Calculated properties

Formula, Symmetry, System, Functional, Remark, Result, measured
Pt₄NiCu₁₁, Fmmm, -, r2SCAN+SOC, -, electronic DOS in a window of about ±0.4 eV centered on the Fermi energy 0.616 states/eV per atom, -
InAl₂P₂Sb, I-4m2, "(100)-oriented surface, 8.2 Å slab", hybrid DFT (HSE06), -, ionization potential 5.33 eV, -
Si₄C, C2, "substitutional As impurity at the Si site (As_{Si}) (site 4 of 5), 1 of 32 replaced", DFT (PBEsol), -, substitution energy E_sub 1.39 eV, -
L21 CrCo₂Ge, -, -, hybrid DFT (HSE06), -, net magnetization 1.01 μB/atom, -
TiTaAl₄, Cmcm, "(010)-oriented surface, 12.2 Å slab", SCAN+rVV10, -, vacuum work function 4.25 eV, -
Ta₂NbRu₂Cu, -, "(110) slab, ca. 8 Å thick, outermost ruthenium exchanged for iridium", hybrid DFT (HSE06), -, electronic DOS in a window of about ±0.2 eV centered on the Fermi energy 0.447 states/eV per atom, -
La₃Zn₂, I4/mmm, "substitutional Gd impurity at the La site (Gd_{La}) (13-fold site), 1 of 15 replaced", HSE12s, -, electronic DOS in a window of about ±0.4 eV centered on the Fermi energy 0.772 states/eV per atom; near-EF spin polarization 2.99 %; total spin moment ms of the cell 7.496 μB; largest single-site spin moment (m_max) 7.467 μB, -
CdHg₆ZnSe₈, P-42m, "neutral antisite Se on the Hg sublattice (Se_{Hg}) (site 3 of 3), 32-atom cell, μi = μi(pure element)", hybrid DFT (HSE06), doubtful: it includes the strain energy of another functional's geometry, defect formation enthalpy ΔHf 2.17 eV, -
SrCaNI, P-6m2, "substitutional Br impurity at the I site (Br_{I}) (next to 6 Ca), 1 of 8 replaced", TASK, -, theoretical largest spacing between adjacent energy levels near the Fermi level 3.300 eV; theoretical HOMO-LUMO energy gap ΔEHL 3.300 eV, -
Nb₂Te, P4/nmm, -, r2SCAN+D3(BJ), -, lattice parameter along the a axis 3.472 Å; length of lattice vector c 10.62 Å, -
MgCu4Bi, F-43m, "Sn substituting for Bi, 12.5% Sn", r2SCAN+rVV10, -, electronic DOS in a window of about ±0.4 eV centered on the Fermi energy 0.279 states/eV per atom, -
UBi₂O₆, P-3m1, "(10-10)-oriented surface, 10.0 Å slab", CHGNet 0.3.0 (machine-learned potential), -, E_surf 0.56 J/m², -
palladium ditelluride (PdTe₂), P-3m1, "substitutional S impurity at the Te site (S_{Te}), 1 of 36 replaced", hybrid DFT (HSE06), -, electronic DOS in a window of about ±0.4 eV centered on the Fermi energy 0.391 states/eV per atom, -
HfFe4Pt, F-43m, "neutral Hf vacancy, 24-atom cell", hybrid DFT (HSE06), -, electronic DOS in a window of about ±0.4 eV centered on the Fermi energy 0.510 states/eV per atom; near-EF spin polarization -36.13 %; largest single-site spin moment (m_max) 3.034 μB, -
AlB2, P6/mmm, "Ag substituting for Al, 1 in 24", HISS, -, electronic DOS in a window of about ±0.4 eV centered on the Fermi energy 0.103 states/eV per atom, -
cherepanovite (rhodium monoarsenide), -, "(100)-oriented surface, 8.4 Å slab", WC, -, vacuum work function 4.88 eV, -
barium trisulfide (BaS₃), Aea2, "(100)-oriented surface, 10.3 Å slab", hybrid DFT (HSE06), -, theoretical bandgap 2.18 eV, "BaS3 (P-421m): band gap 2.51 eV (nanostructure, diffuse reflectance)"
HfTiS₄, P2₁, "(100)-oriented surface, 11.6 Å slab", TASK, -, EA 5.27 eV, -
MnFeZnAl, Pmmm, -, PET-OMat-S (machine-learned potential), -, Debye temperature from elastic constants 444.2 K, -
Ag2Se, Pnma, "(010) surface, 7.2 Å film", DFT (r2SCAN), -, E_surf 0.45 J/m², -
cadmium sulfide (CdS), P4₂/mnm, -, MACE-MPA-0 (machine-learned potential), -, G_VRH 14.22 GPa; Hill-averaged Young's modulus 38.95 GPa; elastic stiffness c11 63.02 GPa; elastic stiffness c12 38.58 GPa; elastic stiffness c13 42.49 GPa; elastic stiffness c33 81.15 GPa, "CdS (P63mc): shear modulus 15 GPa, Young's modulus 45 GPa"
TlAu₃O₆, C2/m, "nanosheet, 1-layer", rVV10, -, ionization potential 6.75 eV, -
Cs₂RbAsF₆, Fm-3m, "(110)-oriented surface, 10.0 Å slab", r2SCAN-L, -, ionization potential 5.04 eV, -
CrCo₄, I4/m, "(001)-oriented surface, 6.9 Å slab", PET-OMat-S (machine-learned potential), -, E_surf 2.74 J/m², -
Hf2CoSn, P21/m, "(010) surface, 3.6 Å film", DFT (r2SCAN), -, E_surf 1.74 J/m², -
Sr2Ag2In, C2/c, "(010) surface, 12.2 Å film", hybrid DFT (HSE06), -, electronic DOS in a window of about ±0.2 eV centered on the Fermi energy 0.613 states/eV per atom, -
CsK₂OsO₄, I-4m2, -, hybrid DFT (HSE06), -, largest single-site spin moment (m_max) 0.690 μB, -
Pd₈GaTe₂, P-1, "(100)-oriented surface, 8.1 Å slab", DFT (PBEsol), "doubtful: the cells may differ in a second way, such as a distortion that only some of them made, so their differences needn't come from the stated change", E_surf 1.18 J/m², -
Mg3ZnAl, C2/m, "(110) surface, 16.7 Å film", DFT (PBEsol), -, E_surf 0.76 J/m², -
Hf₃Ti₂Pt₃, P6₃/mcm, "neutral Ti vacancy (V_{Ti}), 32-atom cell, μi = μi(pure element)", PET-MAD-S 1.6 (machine-learned potential), -, defect formation enthalpy ΔHf 2.02 eV, -
Pt₇SnSb₂, I4/mmm, "(100)-oriented surface, 4.0 Å slab", DFT (PBEsol), -, electronic DOS in a window of about ±0.2 eV centered on the Fermi energy 0.569 states/eV per atom, -
galena (lead sulfide), -, "substitutional Ir impurity at the Pb site (Ir_{Pb}), doped with 6.25% iridium", DFT (PBEsol), "doubtful: the moment doesn't fit the electron count, so bands are partly filled on this k-mesh", total spin moment ms of the cell 0.556 μB; largest single-site spin moment (m_max) 0.118 μB, -